Calculated properties

| Formula | Symmetry | Theory | Cell volume per atom [Å^3/atom] | experimental value |
|---|---|---|---|---|
| Pr2Cr3Co14 | R-3m | r²SCAN | 14 | - |
| SrCu5 | F-43m | r²SCAN | 15 | SrCu5 (P6/mmm): volume = 16.21 Å³/atom (diffraction) |
| La2NiPd3As4 | P-4m2 | r²SCAN | 19 | - |
| KCu2IBr2 | P21/m | r2SCAN+rVV10 | 27 | - |
| LaAu4Ga2Al | R-3m | r²SCAN | 20 | - |
| Sr2ScP2 | Ibam | r2SCAN+rVV10 | 27 | - |
| LaAlSi2 | Pnma | r²SCAN | 20 | LaAlSi2 (P-3m1): volume = 21.80 Å³/atom (diffraction) |
| YScRuIn | P4mm | r²SCAN | 21 | - |